Q: What does HSE06 give for defect chalcopyrite ZnAl2Se4?
A: The computed min. direct gap is 3.30 eV.
As measured, ZnAl2Se4 (I-4) has a band gap of 3.52 eV (13 K, optical energy gap).

Q: What does r²SCAN give for CsTiBr3 (P63/mmc)?
A: The computed min. direct gap is 0.95 eV.

Task: estimate the HSE06 result for CsAg2NbO4 (I-42m).
Answer: computed min. direct gap 3.77 eV, density ρ 5.75 g cm⁻³ and E_hull (compound itself excluded from the hull) 77 meV atom⁻¹

Q: What does r²SCAN give for half-Heusler NbRuSb (F-43m)?
A: The computed min. direct gap is 1.77 eV.

Task: estimate the r²SCAN result for CaVO2(SO3) (P-1).
Answer: computed min. direct gap 1.23 eV

Q: What does HSE06 give for PdICl (P3m1)?
A: The computed min. direct gap is 1.61 eV.

Q: What does r²SCAN+U give for FeO(OH) (Fdd2)?
A: The computed min. direct gap is 2.12 eV.

Task: estimate the r²SCAN+U result for V3O5 (Cmc21).
Answer: computed min. direct gap 0.52 eV
Experimentally, V3O5 (semiconducting low-temperature phase, P2/c) has an optical gap of 0.62 eV (single crystal, 296 K, direct-transition plot, approximate, reflectance).

Task: estimate the HSE06 result for Rb3NaAu4 (I-4m2).
Answer: computed min. direct gap 1.93 eV

Q: What does HSE06 give for BaAu2SnS4 (I222)?
A: The computed min. direct gap is 2.28 eV, the density ρ is 5.93 g cm⁻³ and the E_hull (compound itself excluded from the hull) is -10 meV atom⁻¹.
Measurements on BaAu2SnS4 (orthorhombic, C2221) find a density of 6.34 g/cm³ (calculated from lattice parameters).

Task: estimate the HSE06 result for Nb2I2Br5Cl (P1).
Answer: computed min. direct gap 1.52 eV

Q: What does r²SCAN give for Na2C2 (I4/mmm)?
A: The computed min. direct gap is 4.24 eV.

Q: What does HSE06 give for LiNdS2 (P4/mmm) (remark: 4f levels left out)?
A: The computed min. direct gap is 1.07 eV.

Q: What does HSE06 give for Tl3PS4 (I-43m)?
A: The computed min. direct gap is 2.44 eV.
In the lab, Tl3PS4 (Pnma) shows a band gap of 2.2 eV (from P K emission and absorption edges, error 0.3 eV, X-ray emission and absorption).

Task: estimate the r²SCAN+U result for InMoF4 (I41md).
Answer: computed min. direct gap 2.76 eV

Q: What does r²SCAN+U give for KCrOF4 (I4)?
A: The computed min. direct gap is 2.56 eV.

Q: What does HSE06 give for Bi2CuO2I3 (C2221)?
A: The computed min. direct gap is 0.47 eV.

Task: estimate the HSE06 result for stannite Cu2CdSiTe4 (I-42m).
Answer: computed min. direct gap 1.29 eV

Task: estimate the HSE06 result for NaAlS2 (Pna21).
Answer: computed min. direct gap 4.91 eV

Q: What does HSE06 give for CaW2O7 (P312)?
A: The computed min. direct gap is 6.17 eV, the density ρ is 3.71 g cm⁻³ and the E_hull (compound itself excluded from the hull) is 59 meV atom⁻¹.

Task: estimate the HSE06 result for Cs2CaMoF6 (Fm-3m).
Answer: computed min. direct gap 2.33 eV

Task: estimate the HSE06 result for LiAlC (Pnma).
Answer: computed min. direct gap 1.65 eV, density ρ 2.56 g cm⁻³ and E_hull (compound itself excluded from the hull) -45 meV atom⁻¹

Q: What does HSE06 give for AgAuP3 (C2/m)?
A: The computed min. direct gap is 1.09 eV.

Q: What does r²SCAN+rVV10 give for RbAuI2 (C2/m)?
A: The computed min. direct gap is 3.31 eV.